Calculations on Ir2Pt (P-3m1) with PET-OMat-S (machine-learned potential) yield a V/N of 14.9 Å³/atom.
Experimentally, C2H4N2O2 (P21/c) has a volume of 8.97 Å³/atom (100 K, diffraction). With rVV10, we obtain for C2H4N2O2 (P21/c) a V/N of 8.8 Å³/atom.
Calculations on CaCoIn (Pnma) (at 1 gigapascals) with DFT-PBEsol yield a V/N of 19.8 Å³/atom.
With DFT-r2SCAN, we obtain for Sn8Si7C (R3m) (at 4 GPa) a V/N of 24.4 Å³/atom.
With DFT-PBEsol, we obtain for Na2PbSiSe4 (I-42m) a V/N of 30.6 Å³/atom.
Calculations on Sb2SSe2 (C2/m) (at 0.5 gigapascals) with r2SCAN+rVV10 yield a V/N of 26.7 Å³/atom.
With DFT-r2SCAN, we obtain for Lu2SiSe (R-3m) a V/N of 23.0 Å³/atom.
With DFT-PBEsol, we obtain for Ca2Ni4AgSb3 (P-4m2) a V/N of 18.6 Å³/atom.
Calculations on Ca4WSnO8 (P4/mmm) with DFT-PBEsol yield a V/N of 13.3 Å³/atom.
With r2SCAN+D3(BJ)-ATM, we obtain for NaV2S2O (P4/mmm) a V/N of 16.8 Å³/atom.
With MS2, we obtain for LuScRh2Te2 (P-4m2) a V/N of 20.9 Å³/atom.
Calculations on PdPtCu4Zn6 (I4/mmm) with DFT-PBEsol yield a V/N of 12.8 Å³/atom.
With MEAM (force field), we obtain for Mn3Fe2Co2 (R3m) ((0001) in-plane biaxial strain of -0.5%) a V/N of 11.7 Å³/atom.
In experiments on C8H8BrNO2 (P21), the volume is 10.97 Å³/atom (296 K, diffraction). Calculations on C8H8BrNO2 (P21) with rVV10 yield a V/N of 10.2 Å³/atom.
With SevenNet-0 (machine-learned potential), we obtain for Au5SnSb (P4/mmm) a V/N of 21.4 Å³/atom.
With DFT-HSE06, we obtain for Ba3SnO5 (P-43m) a V/N of 20.5 Å³/atom.